compound  symmetry  case  functional  calculated electronic band gap [eV]  observed
Sc₈AgGa₂(110) surface  C2/m, no. 12  t_film = 8.9 Å  HSE12  0.00  -
Cu₂GeS₃ (copper germanium sulfide)  Imm2, no. 44  -  r²SCAN  0.00  Cu2GeS3 (Cc): band gap 1.59 eV (exciton photoluminescence)
BeHg₃Te₄  P4̄3m, no. 215  -  HSE12s  1.03  -
LaRhPdSbAs(100) surface  P4/nmm, no. 129  t_film = 17.9 Å  HSE  0.00  -
Ga₂Te₅ (digallium pentatelluride)  C2/m, no. 12  -  HSE06+D3(BJ)  0.81  Ga2Te5 (I4/m): smallest direct gap 1.36 eV (film, optical absorption corrected for scattering)
Sb₂SeTe₂  P1̄, no. 2  two-dimensional crystal, 2 monolayers  HSE06+D3  0.75  bulk Sb2SeTe2 (alloy, R-3m): band gap 0.38 eV (4.2 K, infrared transmission)
Zr2TaGe6  C222  (001) surface, 20.8 Å film  GGA-PBEsol  0.00  -
LaNi₄In₆(001) surface  I4̄2m, no. 121  t_film = 9.5 Å  HISS  0.00  -